According to DFT (r2SCAN), FeAl3Si2 in No. 108 has a formation energy from the elements of -0.13 eV atom⁻¹.
At the DFT (r2SCAN) level, Sc7P3 (0001) in No. 186 shows a surface energy σ of 1.33 J/m^2.
According to DFT (r2SCAN), the (10-11) surface plane of Ag6(TeO6)(O2) in No. 148 has a workfunction of 5.29 eV.
At the DFT (PBEsol) level, CaMg2Bi2 in No. 164 (temperature: 300) shows a lattice thermal conductivity along the most conductive direction at 300 K from the Boltzmann transport equation with PBEsol of 4.19 W/(m K), an average lattice thermal conductivity of the isotopically pure crystal at 300 K (BTE, PBEsol) of 3.98 W/(m K), a τ_4ph⁻¹/τ_tot⁻¹ of heat-carrying modes (300 K, BTE, PBEsol) of 13.7 %, a phonon mean free path at 50% cumulative lattice thermal conductivity at 300 K (BTE, PBEsol) of 40.0 nm, a κ_lat (a axis, 300 K, PBEsol BTE) of 3.84 W/(m K) and a PBEsol phonon thermal conductivity in the b direction at 300 K from Boltzmann transport theory of 3.84 W/(m K). In the lab, it shows a thermal conductivity of 2.91 W/(m K) (polycrystal, 295 K, less the electrons' part, measured total less Wiedemann-Franz electronic part).
At the DFT (r2SCAN) level, Ti2CuSi2 (001) in No. 12 shows a workfunction of 4.84 eV.
At the DFT (r2SCAN) level, orthorhombic In2Mo3O12 shows a magnetic moment per atom of 0.00 μB/atom.
At the DFT (r2SCAN) level, HfTaNi6 in No. 187 shows a root-mean-square Fermi speed ⟨v_F²⟩^(1/2) of 3.47 10⁵ m/s, an intraband plasma frequency for a-axis polarisation of 2.58 eV, a plasma frequency ωp along b of 2.58 eV and a plasma frequency ωp along c of 4.05 eV.
At the strained cells' levels (r²SCAN, without spin-orbit coupling) level, CsLaTe2 in No. 166 shows a hole deformation potential of 2.2 eV.
According to Boltzmann equation in the hybrid HSE06, zabuyelite (Li2CO3) in C2/c (temperature: 300) has an orientationally averaged κph at T = 300 K from the BTE with HSE06 force constants of 6.97 W/(m K), a LTC in the most thermally resistive direction at 300 K from the phonon Boltzmann equation at the HSE06 level of 4.38 W/(m K), a HSE06 Boltzmann-transport lattice thermal conductivity anisotropy (highest/lowest direction) at 300 K of 2.04, an average phonon broadening relative to mode frequency at 300 K from the BTE with the HSE06 hybrid functional of 3.39 % and a wave-like tunneling fraction of κL at 300 K from the Boltzmann transport equation with HSE06 of 6.46 %. When it is measured, the thermal conductivity is 1.463 W/(m K) (solid).
According to DFT (r2SCAN), CuBe2GaSe4 in I-42m has a magnetic moment per atom of 0.00 μB/atom.
According to r²SCAN, with HSE06's ε∞, Gd2GaSbO7 in No. 74 has a highest Γ-point phonon frequency including LO–TO splitting of 767 cm^-1 and a width of the negative-permittivity region between 770 and 1250 cm⁻¹ of 0 cm^-1.
At the Boltzmann equation in r²SCAN level, calcium ferrite-type CaAl2O4 in No. 62 shows a fraction of the phonon thermal conductivity carried by interband tunneling at 300 K (r2SCAN BTE) of 5.41 %, a max-to-min anisotropy ratio of the phonon thermal conductivity at 300 K from r²SCAN BTE calculations of 2.29, a worst-direction phonon thermal conductivity kph at 300 K (Boltzmann transport, r2SCAN) of 9.71 W/(m K), a r2SCAN Boltzmann-equation mean phonon linewidth relative to frequency at 300 K of 1.01 % and a κl,avg at T = 300 K (r²SCAN) of 14.2 W/(m K).
At the Boltzmann equation in the hybrid HSE06 level, InSiO3 in No. 162 shows a HSE06 Boltzmann-transport lattice thermal conductivity anisotropy (highest/lowest direction) at 300 K of 1.56, a LTC in the most thermally resistive direction at 300 K from the phonon Boltzmann equation at the HSE06 level of 19.27 W/(m K), a mean relative phonon linewidth at 300 K (HSE06) of 0.9 % and an orientationally averaged κph at T = 300 K from the BTE with HSE06 force constants of 26.48 W/(m K).
According to DFT (r2SCAN), BaCuSb in No. 194 has a magnetic moment per atom of 0.00 μB/atom.
According to DFT (r2SCAN), Sr2ZnAl in No. 38 has a ratio of the two largest principal plasma energies (smaller/larger) of 0.79, an α_sol (flat surface) of 46 %, a daylight transmittance at a film thickness of 10 nm of 44 %, a quasi-static Q_LSPR (−ε1/ε2) at 633 nm of 0.49, a reflectance at 633 nm of 51 % and a reflectance difference between polarizations at 633 nm of 32 points.
At the r²SCAN0 level, Pb2CrO5 in No. 12 shows a calculated minimum direct energy gap of 4.13 eV, a density of 7.04 g/cc and an energy above the convex hull of competing phases of 55 meV atom⁻¹. Experimentally, it has a density of 7.01 g/cm³ (phoenicochroite).
According to r²SCAN+U, GaVO3 in P63/mmc has a mean atomic volume of 10.4 Å³ per atom.
At the DFT (PBEsol) level, Y4Pd3Ga16 (102) in No. 123 shows a surface energy σ of 1.16 J/m^2.
At the DFT (r2SCAN) level, Ni2CrSe4 in No. 74 shows a formation energy from the elements of -0.51 eV atom⁻¹.
At the r²SCAN+rVV10 level, Sc2Ni2In (100) in No. 127 (spin-restricted) shows a surface energy σ of 1.80 J/m^2.
According to r²SCAN+rVV10, the (110) surface of AgCuCdSnSe4 in I-4 has a surface energy σ of 0.53 J/m^2.
At the DFT (r2SCAN) level, Au2GeP2 in No. 12 shows a shear modulus of 21 GPa and a Young's modulus (Y) of 60 GPa.
According to DFT (r2SCAN), LiGdCuTe4 in No. 129 (remark: the magnetic order is undecided) has a largest site-resolved magnetic moment of 7.04 μB, a magnetization of 0.43 T, a magnitude of the spin polarisation P at the Fermi energy of 1 % and an energy of the lowest non-ferromagnetic order relative to the ferromagnetic state of -3 meV per magnetic atom.
At the Boltzmann equation in PET-MAD, on a structure that the potential relaxed and DFT didn't level, Mg3MoN4 in No. 31 (temperature: 300, grain: 20) shows a direction-averaged lattice thermal conductivity at 300 K from the phonon BTE with a machine-learning interatomic potential of 36.65 W/(m K), a phonon thermal conductivity in the direction of highest conductivity at 300 K from Boltzmann transport calculations with an ML potential of 40.19 W/(m K), a smallest eigenvalue of κ_lat (ML potential, phonon BTE, T = 300 K) of 30.51 W/(m K), a κph anisotropy ratio (max/min, 300 K, MLFF + BTE) of 1.32, an average isotopically pure lattice thermal conductivity at 300 K (BTE, machine-learning potential) of 39.42 W/(m K) and a mean ratio of phonon linewidth to phonon frequency at 300 K from the Boltzmann equation with MLIP force constants of 0.70 %.
According to DFT (r2SCAN), CdAlSbSe in No. 24 has a magnetic moment per atom of 0.00 μB/atom.
According to DFT (r2SCAN), Ba5Bi2O2 (100) in No. 9 (remark: may be polar) has a surface energy σ of 0.38 J/m^2.
According to DFT (r2SCAN), orthorhombic MnCoSi has a mean atomic volume of 12.0 Å³ per atom. When it is measured, the volume is 12.34 Å³/atom (diffraction).
At the r²SCAN+rVV10 level, the (10-17) surface of Co4Ni3 in R-3m shows a workfunction of 5.07 eV.
According to DFT (r2SCAN), Fe3P in No. 225 has a mean atomic volume of 10.7 Å³ per atom.
According to r²SCAN+U, TlCrP2O7 in P21/c has a mean atomic volume of 13.3 Å³ per atom. As measured, TlCrP2O7 (P21/c) has a volume of 13.25 Å³/atom (diffraction).
According to r²SCAN+U, SrCuMg14O16 in No. 47 has a density of 3.91 g/cc and an energy above the convex hull of competing phases of 105 meV atom⁻¹.
At the r²SCAN+rVV10 level, Ti7NbN8 in No. 225 shows a magnetic moment per atom of 0.00 μB/atom.